Simulation summary

At the r²SCAN+rVV10 level, Cs<sub>2</sub>Ba<sub>3</sub>Cu<sub>2</sub>Sb<sub>2</sub>S<sub>10</sub> (C2/m) shows a calculated band gap of 1.55 eV.

At the DFT-HSE06 level, tetragonal bismuth oxybromide (P4/nmm) shows a calculated least direct gap of 3.28 eV. Experimentally, it has a smallest direct gap of 3.0 eV (293 K, optical absorption).

According to DFT-r2SCAN, CePdSn (Pnma) has a volume of 23.8 Å³ per atom. When it is measured, the volume is 23.61 Å³/atom (diffraction).

At the DD-r²SCANH with spin-orbit coupling level, CuNbN<sub>2</sub> (R-3m) shows a calculated band gap of 0.75 eV. As measured, it has an optical gap of 1.3 eV (optical absorption onset).

According to DFT-r2SCAN, Na<sub>2</sub>LiVO<sub>4</sub> (Fdd2) has a magnetic moment of 0.00 μB per atom.

At the r²SCAN+rVV10 level, PbBi<sub>2</sub>Se<sub>4</sub> (R-3m) shows a formation energy of -0.50 eV per atom.

At the DFT-r2SCAN level, KAu4In4 (I4/m) (no spin) shows a density of 9.24 g/cm³, a cohesive energy of 2.93 eV/atom and a states at Fermi level of 0.37 per eV per atom.

At the DFT-r2SCAN level, MnSbF8 (P21) shows a volume of 15.4 Å³ per atom.

At the DFT-PBE level, Ca<sub>3</sub>Ni<sub>4</sub>Si<sub>8</sub> (I4/mmm) shows a density of 3.96 g/cm³, an energy above competing phases of 82 meV/atom, a cohesive energy of 4.54 eV/atom and a states at Fermi level of 0.48 per eV per atom.

At the r²SCAN+rVV10 level, Ag<sub>3</sub>IBr<sub>2</sub> (Pmmm) shows a density of 6.74 g/cm³ and a cohesive energy of 2.69 eV/atom.

At the r²SCAN+rVV10 level, BaLa<sub>2</sub>ThSe<sub>6</sub> (Pmc2<sub>1</sub>) shows a formation energy of -2.27 eV per atom.

According to r²SCAN+rVV10, K4CdZnS4 (I-4) has a formation energy of -1.17 eV per atom.